Computed values

- paraelectric LiTaO3: r2SCAN theoretical band gap 3.90 eV; vs experimental value: LiTaO3 (R3c): band gap 4.53 eV (powder, diffuse reflectance)
- BAl3PSbAs2 (space group Amm2): vdW-DF2 (remark: doubtful: it includes the strain energy of another functional's geometry) formation energy -0.39 eV/atom
- Ir3CuAl12 (space group Pmm2, orthorhombic), external pressure of 5 GPa: PBE theoretical band gap 0.00 eV
- NaLiTa2O6 (space group R3, rhombohedral): LDA (remark: doubtful) mean electron effective mass 0.81 m_e
- Pb2Si3C3Sn2 (space group R3m): LAK density of states within about 0.2 eV of the Fermi level 0.266 states/eV per atom
- In4Se3S (space group P3m1, trigonal), -1.5% isotropic strain within the (0001) plane: HSE06@PBE theoretical band gap 1.40 eV
- GaSe, sheet: PET-OMat-S (machine-learned potential) lowest optical phonon at the zone centre (negative if imaginary) 53.90 cm⁻¹
- alpha-RbAlF4 (space group P4/mbm, tetragonal): PBE0 theoretical band gap 9.90 eV
- BaVBi2 (space group I4/mmm): LDA density of states within about 0.2 eV of the Fermi level 0.971 states/eV per atom, largest spin moment on one atom 2.048 μB
- In3GaAsSb3 (space group Pmm2, orthorhombic): PBEsol lattice constant a 4.463 Å, lattice constant b 4.469 Å, lattice constant c 12.63 Å, density 5.634 g/cm³, mean distance to the nearest neighbour 2.707 Å, shortest distance from Sb to its first shell of neighbours 2.672 Å
- ZnSe2O5 (space group Pbcn, orthorhombic): MACE-MPA-0 (machine-learned potential) volume 14.2 Å³/atom
- Sc5InN6 (space group P-3m1, trigonal): MACE-MPA-0 (machine-learned potential) elastic constant C44 115.8 GPa, Poisson's ratio (Hill average) 0.210, longitudinal speed of sound in a polycrystal 8.512 km/s, transverse speed of sound in a polycrystal 5.156 km/s, elastic Debye temperature 746.1 K
- InGa3Al2Sb6 (space group P3m1, trigonal): r2SCAN formation energy -0.22 eV/atom
- MnFeSe2 (space group P-3m1), -2.4% uniaxial strain along [0001]: PBE (remark: doubtful) density of states within about 0.2 eV of the Fermi level 0.418 states/eV per atom, spin polarisation near the Fermi level 47.58 %
- ZnGeN2 (space group P21/c): HSE06@PBE theoretical band gap 3.01 eV; vs experimental value: ZnGeN2 (Pna21): band gap 3.2 eV
- W2NbGe2Si4 (space group C2/m, monoclinic): r2SCAN formation energy -0.22 eV/atom
- Cr4ZnSiC2 (space group P-6m2): SevenNet-l3i5 (machine-learned potential) volume 10.9 Å³/atom
- Cs4GaVP4 (space group I222, orthorhombic): PBEsol (remark: doubtful: it includes the strain energy of another functional's geometry) formation energy -0.47 eV/atom
- GeF2 (space group Pnma, orthorhombic), +3% strain along [010], no Poisson relaxation: rev-vdW-DF2 energy relative to the unstrained cell 1.048 meV/atom, uniaxial stress, positive in tension 1.276 GPa
- In5AlN6 (space group P31m, trigonal): SCAN volume 14.5 Å³/atom
- W2Nb2Se7Te (space group Pm, monoclinic), +3% isotropic strain within the (001) plane: PBE+D3(BJ) volume 21.9 Å³/atom
- Ga4PAsSb2 (space group R3m, rhombohedral): PBEsol volume 24.9 Å³/atom
- Ba3B2As4 (space group P212121, orthorhombic), -2% isotropic strain within the (010) plane: PBEsol hole mass (harmonic mean over directions) 1.234 m_e, energy relative to the unstrained cell 3.799 meV/atom, mean in-plane stress, positive in tension -1.035 GPa
- Ba2HgZnO4 (space group P2), +3% biaxial strain in the (100) plane: MACE-MPA-0 (machine-learned potential) energy relative to the unstrained cell 10.12 meV/atom, mean in-plane stress, positive in tension 2.783 GPa